Calculated properties

PBE run on Nb6PtAl (Pm-3) finished: E_f = -0.32 eV atom⁻¹
PBE run on CsCl-type PdIn finished: bulk modulus = 115 GPa
PET-OMat-S (machine-learned potential) run on TaSi3C4 (P3m1, No. 156), [11-20] axis strained uniaxially by +0.8% finished: strain-induced change in total energy = 0.850 meV/atom, σ (uniaxial, tension positive) = 2.989 GPa
PBE+D3(BJ) run on PTaF8 (Cmmm) finished: density = 3.870 g/cm3, avg. NN distance rNN = 1.847 angstrom, lattice parameter along the a axis = 5.947 angstrom, b-axis lattice constant = 7.739 angstrom, lattice constant c = 6.785 angstrom, mean P-site bond distance (CN = 2) = 1.656 angstrom
PBE run on SnSi5Ge6 (Pm, No. 6) finished: atomic volume = 23.1 A^3/atom
PBE+D3(BJ) run on VSnS3Se (P3m1), +2.4% shear strain between [11-20] and [1-100] finished: avg. NN distance rNN = 2.478 angstrom, min. Se–1NN distance = 2.533 angstrom, maximum first-shell Se–neighbour separation r_max = 2.565 angstrom
PBE run on Zr4CP4 (I4/mmm) (remark: doubtful: it includes the strain energy of another functional's geometry) finished: E_f = -0.58 eV atom⁻¹
r2SCAN run on Ba2Sn2N3F3 (Cm) (remark: doubtful) finished: density of states within about 0.2 eV of the Fermi energy = 0.219 states/eV per atom
PBE+D3(BJ) run on LuLiH2F2 (R3m) (remark: doubtful) finished: directionally averaged hole effective mass (harmonic mean) = 2.132 m_e
HSE06@PBE run on ordered In0.5Al0.5N (P3m1, No. 156), under uniaxial strain of +2.25% in the [1-100] direction, other dimensions fixed finished: computed lowest direct bandgap = 1.984 eV [lab value: In0.5Al0.5N (alloy, wurtzite, P63mc): optical gap 2.56 eV (film, sputtered on sapphire, degenerate n-type 10^20-10^21 cm-3, Burstein-Moss shifted)]
MACE-MPA-0 (machine-learned potential) run on ruthenium cobalt nickel silicide RuCo3NiSi10 (Cm, No. 8), under an applied pressure of 4 GPa finished: atomic volume = 13.2 A^3/atom
PBE+D3 run on InSb3Te6 (R3m, No. 160) (remark: doubtful) finished: density of states within about 0.2 eV of the Fermi energy = 0.083 states/eV per atom
PBE0@PBE run on silicon carbide (SiC) (P3m1, No. 156), ε_biax = -1.5% in the (0001) plane finished: computed lowest direct bandgap = 4.561 eV [lab value: unstrained SiC (3C, F-43m): smallest direct gap 6.0 eV (298 K)]
HSE06@PBE run on In5Al3N8 (C2/m), +1% biaxial strain in the (010) plane finished: computed lowest direct bandgap = 2.135 eV
PBEsol run on vanadium monoselenide (VSe) (Cmcm, No. 63) finished: largest on-site spin moment = 2.078 μ_B
PBEsol run on RhCo (P-6m2), +2% biaxial strain in the (0001) plane finished: density of states within about 0.2 eV of the Fermi energy = 1.196 states/eV per atom, average Fermi velocity = 3.346 10⁵ m/s, near-EF spin polarization = -5.14 %, largest on-site spin moment = 1.950 μ_B, strain-induced change in total energy = 15.01 meV/atom, mean biaxial stress (tension positive) = 9.301 GPa
LDA (VWN) run on TaReS2Se2 (P3m1, No. 156) finished: density of states within about 0.2 eV of the Fermi energy = 0.730 states/eV per atom, largest on-site spin moment = 0.000 μ_B
MACE-MPA-0 (machine-learned potential) run on lithium silver sulfide LiAgS (P4/nmm, No. 129) finished: bulk modulus = 53 GPa
LDA run on Ag-Cu-In compound Ag3Cu2In (P-6m2, No. 187) (remark: doubtful) finished: density of states within about 0.2 eV of the Fermi energy = 0.255 states/eV per atom
PBEsol run on GeSi2O6 (C2, No. 5), [001] axis strained uniaxially by +2.4% finished: electron effective mass m* = 0.53 m_e
r2SCAN run on Si5C3Ge2 (I-4m2, No. 119), ε_biax = +1.5% in the (001) plane finished: strain perpendicular to the (001) plane = -1.299 %
PET-MAD-S 1.6 (machine-learned potential) run on ordered ZrSe0.5S0.5 (Imm2, No. 44) finished: E_f = -1.71 eV atom⁻¹
PBEsol run on platinum iridium silicide PtIrSi (F-43m, No. 216) finished: density of states within about 0.2 eV of the Fermi energy = 0.688 states/eV per atom, average Fermi velocity = 3.641 10⁵ m/s
PW91 run on GeZrO4 (Cmmm, No. 65) finished: atomic volume = 11.6 A^3/atom [lab value: GeZrO4 (I41/a): volume 10.41 Å³/atom (diffraction)]
PBEsol run on cadmium tin oxide CdSn3O4 (Pmm2, No. 25) (remark: doubtful: it includes the strain energy of another functional's geometry) finished: E_f = -1.21 eV atom⁻¹
PBE run on WGeSi (Ibam, No. 72), [010] axis strained uniaxially by -1.2% finished: density of states within about 0.4 eV of the Fermi energy = 0.193 states/eV per atom
PBE run on hafnium niobium oxide Hf3NbO8 (Pmm2, No. 25) finished: E_f = -3.20 eV atom⁻¹
r2SCAN run on mercury bismuth oxide HgBiO2 (P21/m, No. 11) (remark: doubtful: it includes the strain energy of another functional's geometry) finished: E − E(P63/mmc) = -198.1 meV/atom
PBE+SOC run on Pb3C2Ge (P3m1, No. 156) finished: E_f = 1.19 eV atom⁻¹
r²SCAN+rVV10 run on zinc tin oxide ZnSn3O4 (P4mm, No. 99), under an applied pressure of 1.5 GPa finished: atomic volume = 16.2 A^3/atom
PBE run on CdAl (Fd-3m) finished: average Fermi velocity = 12.50 10⁵ m/s
r2SCAN run on ordered Si0.5Ge0.5 (I-4m2, No. 119), [110] axis strained uniaxially by +3% finished: strain-induced change in total energy = 7.338 meV/atom, σ (uniaxial, tension positive) = 3.684 GPa